According to HSE06, MnGeF<sub>6</sub> (#2) has a calculated band gap of 5.2 eV.
At the HSE06 level, half-Heusler TiPtGe (pressurized to 15 GPa) shows a mean atomic volume of 16 A^3/atom.
At the PBE0+SOC level, Mg<sub>4</sub>CdSe<sub>5</sub> (#160) shows a calculated lowest direct band-gap energy E<sub>dir</sub> of 3.174 eV.
At the HSE06 level, BaMn<sub>2</sub>Bi<sub>2</sub> (#139) (pressurized to 0.5 GPa) shows a calculated lowest direct band-gap energy E<sub>dir</sub> of 0.875 eV and a maximum site-projected spin moment of 4.588 μ_B. Experimentally, BaMn2Bi2 (I4/mmm) has an ordered moment of 3.83 μB (for Mn, at 4 K, by neutron diffraction, on a single crystal).
At the r²SCAN level, FeCr2S4 (C2/m) (-2.4% biaxial strain in the (001) plane) shows an average DOS within approximately ±0.2 eV of the Fermi level of 0.533 states/eV per atom, a total energy per atom referenced to zero strain of 14.10 meV/atom and a ⟨σ<sub>∥</sub>⟩ (tension positive) of -7.367 GPa.
At the MS-PBEl level, La<sub>2</sub>Ru<sub>2</sub>GeSi (#99) shows an average DOS within approximately ±0.2 eV of the Fermi level of 0.752 states/eV per atom.
At the r²SCAN level, B<sub>6</sub>P<sub>2</sub>AsSb<sub>3</sub> (#156) (under biaxial strain of -2.4% in the (10-10) plane, other dimensions fixed) shows a lowest optical phonon frequency at Γ (imaginary shown as negative) of 65.76 cm-1.
According to r²SCAN, SrY<sub>2</sub>P (#166) has an average DOS within approximately ±0.2 eV of the Fermi level of 0.984 states/eV per atom, a mean Fermi velocity ⟨v<sub>F</sub>⟩ of 2.438 10⁵ m/s, a ħω_p (directional average) of 2.444 eV, a Drude ħω_p (ab-plane component) of 2.828 eV, a Drude plasma frequency for light polarized along c of 1.385 eV and a mean ρ<sub>0</sub> × λ over crystal directions of 23.63 10⁻¹⁶ Ω m².